Tl2HgGeTe4 (I-42m), (100) surface, 4.2 Å film by HSE06 hybrid DFT => calculated E_g (direct) 1.338 eV
(010) Y2Cu2O5 surface (C2/m), 7.8 Å thick film by HSE06 hybrid DFT => calculated E_g (direct) 0.480 eV
HgAsP, film with its surfaces parallel to the (11-20) planes, slab thickness of about 9 Å, indexed in the ordered cell, P atoms nearest the surface replaced with N by HSE06 hybrid DFT => calculated E_g (direct) 0.764 eV
Sr2Bi2O2S3 (C2/m), (010) surface, 7.9 Å film by HSE06 hybrid DFT => calculated E_g (direct) 2.981 eV
RbBeF3 (P2_12_12_1) by HSE06 hybrid DFT => calculated E_g (direct) 8.909 eV
Sr3SiO (Pnma) by HSE12s => calculated E_g (direct) 0.694 eV; vs expt.: optical gap = 0.84 eV (from a Tauc plot for a direct gap, at room temperature, by diffuse reflectance, on a pressed powder)
(010) ordered Ga0.5Al0.5P0.25Sb0.75 surface (Cm), 10.5 Å thick film by HSE06 hybrid DFT => calculated E_g (direct) 1.487 eV
(100) Y3Sc2InN6 surface (C2/m), 15.0 Å thick film by HSE12 => calculated E_g (direct) 1.538 eV
KNaLaNbO5 (P4/nmm), (100) surface, 11.5 Å film by HSE12s => calculated E_g (direct) 4.296 eV
Cs2BaCd2O4 (C2/m) by HSE06 hybrid DFT => calculated E_g (direct) 2.862 eV
(010) KNaPdS2 surface (Cmc2_1), 11.0 Å thick film by HSE06 hybrid DFT => calculated E_g (direct) 1.735 eV
MgLu2TiO6 (P21/c), (010) surface, 11.1 Å film by HSE03 => calculated E_g (direct) 4.611 eV
InSnBr3 (R-3) by DFT (PBEsol) => calculated E_g (direct) 1.881 eV
RbI3 (Pnma) by DFT-LDA => calculated E_g (direct) 1.939 eV
Na2ThAs2 (P-3m1), (10-11) surface, 13.7 Å film by HSE06 hybrid DFT => calculated E_g (direct) 0.622 eV
(010) InAl2N3 surface (Cc), 9.7 Å thick film by HSE06 hybrid DFT => calculated E_g (direct) 2.774 eV
MgPbSe2 (R3m) by sX-LDA => calculated E_g (direct) 1.721 eV
TiSe2, film with its surfaces parallel to the (001) planes, thickness ≈ 8 Å, S substituted for the outermost Se by HSE06 hybrid DFT => calculated E_g (direct) 0.576 eV
(100) Si2CSn surface (Fmm2), 16.5 Å thick film by HISS => calculated E_g (direct) 1.503 eV
(11-20) ordered K0.5Na0.5CuTe surface (P-3m1), 6.6 Å thick film by HISS => calculated E_g (direct) 2.797 eV
(010) BaScCuTe3 surface (P2_1/m), 8.5 Å thick film by HSE06 hybrid DFT => calculated E_g (direct) 2.071 eV
(001) NaCl-type NaH surface, 14.3 Å thick film by HSE06@PBE => calculated E_g (direct) 4.762 eV
(100) CaZrV2O8 surface (I-4m2), 3.5 Å thick film by GW (G₀W₀@r2SCAN) => calculated E_g (direct) 6.257 eV
(001) PtS2 surface (Fd-3m), 12.5 Å thick film by HSE06 hybrid DFT => calculated E_g (direct) 0.940 eV
ZrSn3S7Se (Pm), sheet, 1 layer by HLE17 => calculated E_g (direct) 1.142 eV
InGaS2 (P21/m), (010) surface, 7.3 Å film by HISS => calculated E_g (direct) 2.775 eV
(11-20) In5NP3As surface (R3m), 4.1 Å thick film by DFT (PBEsol) => calculated E_g (direct) 1.647 eV
ordered W0.5Mo0.5S1.5Se0.5 (Pmn2_1), free-standing 2D crystal, 3-layer slab by HSE06+D3 => calculated E_g (direct) 1.534 eV
BaScAuTe3 (Cmcm) by BEEF-vdW => calculated E_g (direct) 0.408 eV
(100) BaCaSi surface (Pnma), 16.9 Å thick film by HSE06 hybrid DFT => calculated E_g (direct) 0.278 eV
Cd4HgSTe4 (R3m), (11-20) surface, 6.8 Å film by HISS => calculated E_g (direct) 2.322 eV
(11-20) BaBi2O6 surface (P-31m), 11.2 Å thick film by HSE06 hybrid DFT => calculated E_g (direct) 2.747 eV; vs expt.: bulk BaBi2O6 (P-31m): band gap = 2.6 eV (powder, 295 K, diffuse reflectance)